Simulation summary

crystal, symmetry, case, theory, cell volume per atom [Å3/atom], lab value
AlB2-type B₂Y, -, -, DFT-PBE, 12.1, volume 11.98 Å³/atom (diffraction)
Au₂Ba, No. 191, (10-10) in-plane biaxial strain of +1%, optB88-vdW, 28.6, unstrained Au2Ba (P6/mmm): volume 27.44 Å³/atom (diffraction)
C₂HfSi, No. 160, uniaxial strain ε = -1% along [0001], DFT (r2SCAN), 13.0, -
Al₂CuNi, No. 123, -, DFT-PBE, 12.7, -
B2 CaPd, -, -, DFT (r2SCAN), 21.5, -
ordered AlP₀.₅Sb₀.₅, No. 115, uniaxial strain ε = -2% along [100], PBE+D3(BJ), 24.1, -
KSbZn, No. 187, (0001) in-plane biaxial strain of +4.5%, PET-MAD-S 1.6 (machine-learned potential), 33.8, unstrained KSbZn (P63/mmc): volume 31.24 Å³/atom (diffraction)
CaP₂Pd₂, No. 139, -, PET-OMat-S (machine-learned potential), 17.0, -
AlSb, F-43m, +0.75% uniaxial strain along [111], DFT-PBEsol, 29.3, unstrained AlSb (F-43m): volume 28.86 Å³/atom (diffraction)
alpha-Li₂O, -, -, revPBE, 8.5, volume 8.22 Å³/atom (diffraction)
AuCu3-type Ga₃Sc, -, -, DFT-PBE, 17.5, volume 17.17 Å³/atom (diffraction)
AlB2-type B₂Nb, -, -, DFT (r2SCAN), 9.2, -
Al₃BaH₃Si₃Sr₂, No. 146, -, DFT-PBEsol, 19.1, -
LaSBr, P4/nmm, -, DFT-PBEsol, 25.0, -
CsCl-type RuSi, -, uniaxial strain ε = +0.75% along [110], PET-OMAD-S (machine-learned potential), 12.3, -
GaAl2P2N, I-4m2, -, DFT-PBEsol, 16.3, -
body-centered cubic K, -, -, SCAN, 72.5, "volume 71.77 Å³/atom (66 K, diffraction)"
AgCuI₂, No. 115, -, PET-OMAD-S (machine-learned potential), 29.9, -
rutile-type IrO₂, -, (001) in-plane biaxial strain of +0.8%, DFT-PBEsol, 10.6, unstrained IrO2 (P42/mnm): volume 10.68 Å³/atom (diffraction)
Al₂Re, No. 194, -, PET-OMat-S (machine-learned potential), 16.6, -
Al₂As₃In, No. 156, -, DFT-PBEsol, 24.6, -
2H-Si, -, (0001) in-plane biaxial strain of +1%, DFT-PBEsol, 20.3, "unstrained Si (Fd-3m): volume 20.02 Å³/atom (298 K, diffraction)"
PtRhRu₂, No. 139, -, DFT (r2SCAN), 14.0, -
KS₂Y, No. 166, at 6 GPa, DFT-PBE, 23.5, "KS2Y (R-3m) at ambient pressure: volume 25.54 Å³/atom (293 K, diffraction)"